DFT results

| compound | symmetry | system | lab value | theory | remark | calculated smallest direct gap [eV] |
|---|---|---|---|---|---|---|
| Mg$_{6}$SiSnGe | Imm2, No. 44 | (010) plane strained biaxially by +0.8% | - | HSEsol | doubtful: the step to a band edge, which was taken from another method's bands, may not hold here | 0.597 |
| BiSbSe$_{3}$ | - | free-standing 2D crystal | - | PBEsol | doubtful | 1.032 |
| LiPt$_{2}$S$_{3}$ | R-3m, No. 166 | - | - | HSE06@PBE | - | 1.584 |
| ordered In$_{0.75}$Ga$_{0.25}$H$_{3}$ | R-3m, No. 166 | - | - | r2SCAN | - | 2.322 |
| MgCd$_{2}$Se$_{3}$ | P3m1, No. 156 | ordered, space group P3m1, 33% unlike pairs | - | HSE06 | - | 1.894 |
| WSeTe | - | free-standing 2D crystal, biaxial in-plane strain ε = +2.4% | - | PBE | - | 1.098 |
| layered perovskite KLaTiO$_{4}$ | - | biaxially strained by +1.6% in the (001) plane, cell otherwise fixed | unstrained KLaTiO4 (P4/nmm): band gap 4.09 eV (powder) | HSE06 | - | 4.154 |
| ordered Mg$_{0.5}$Zn$_{0.5}$O | Cm, No. 8 | - | Mg0.5Zn0.5O (alloy, P63mc): band gap 4.5 eV (film) | HSE06@PBE | - | 3.635 |
| rhombohedral AgBiSe$_{2}$ | R-3m, No. 166 | +3.6% [11-20] uniaxial strain | - | SCAN | doubtful: the gap is so narrow that the bands may be crossed or inverted | 0.807 |
| ordered GaSe$_{0.75}$S$_{0.25}$ | P3m1, No. 156 | - | - | HSE06 | - | 1.839 |
| Tl3AsS3 | R3m | +6.75% shear strain between [0001] and [11-20] | - | GW (G0W0@PBE) | - | 1.265 |
| ScInGaN$_{3}$ | Cm, No. 8 | - | - | LDA | - | 1.417 |
| ordered Sn$_{0.25}$Si$_{0.75}$O$_{2}$ | C2/m, No. 12 | [010] axis strained by +2%, remaining dimensions unchanged | - | PBE | - | 2.755 |
| rhombohedral KAsF6 | R-3 | +3% uniaxial strain along [11-20], other dimensions held | - | PBE | - | 4.833 |
| SbAsV2O8 | P1, no. 1 | on the lattice of SbAsTa2O8 | - | PBEsol | - | 1.193 |
| MgCdPI | P3m1, No. 156 | - | - | HSE06 | - | 1.172 |
| AlB3N4 | Imm2 | at 1.5 GPa | - | PBEsol+D3(BJ) | - | 2.608 |
| ZrHfO4 | I-4m2 | +3% biaxial strain in the (001) plane | - | optB88-vdW | - | 4.122 |
| SrSe | Fm-3m, No. 225 | same cell size and shape as SrTe | unstrained SrSe (NaCl structure, Fm-3m): smallest direct gap 4.47 eV (2 K, at X) | PBE+SOC | - | 2.136 |
| SiGe | R-3m | - | - | GW (G0W0@PBE) | - | 1.542 |
| MoS$_{2}$ | - | free-standing 2D crystal, biaxial in-plane strain ε = +1% | - | LAK | - | 1.858 |
| hexagonal Ge$_{2}$Sb$_{2}$Te$_{5}$ | P-3m1, No. 164 | (0001) plane strained biaxially by -2% | unstrained Ge2Sb2Te5 (hexagonal, P-3m1): optical gap 0.5 eV | HSE06 | - | 0.510 |
| Rb$_{2}$TaNbO$_{6}$ | Pmm2, No. 25 | - | - | HSE06@PBE | - | 4.318 |
| Ca$_{2}$NI | R-3m, No. 166 | - | - | HSE06@PBE | - | 3.590 |
| WSe2 | - | sheet, +2% biaxial strain in its plane | - | PBE | - | 1.320 |
| ordered AlAs$_{0.5}$Sb$_{0.5}$ | P3m1, No. 156 | - | - | PBEsol | - | 0.275 |
| Mo$_{3}$S$_{4}$Se$_{2}$ | - | free-standing 2D crystal | - | HSE06 | - | 2.121 |
| BiAlO3 | R3c | on the lattice of BiFeO3 | - | HSE06 | - | 4.245 |
| SrPbHf$_{2}$O$_{6}$ | Amm2, No. 38 | -1.6% [010] uniaxial strain | - | HSE06@PBE | - | 4.666 |
| InS | P63/mmc | - | InS (β, orthorhombic): smallest direct gap 2.58 eV | PBE0 | - | 2.213 |
| TaNbO$_{5}$ | P2$_{1}$/m, No. 11 | (001) plane strained biaxially by -0.8% | - | HSE06@PBE | - | 4.670 |
| KLiTa$_{2}$O$_{6}$ | R3, No. 146 | 6 GPa | - | LAK | - | 3.749 |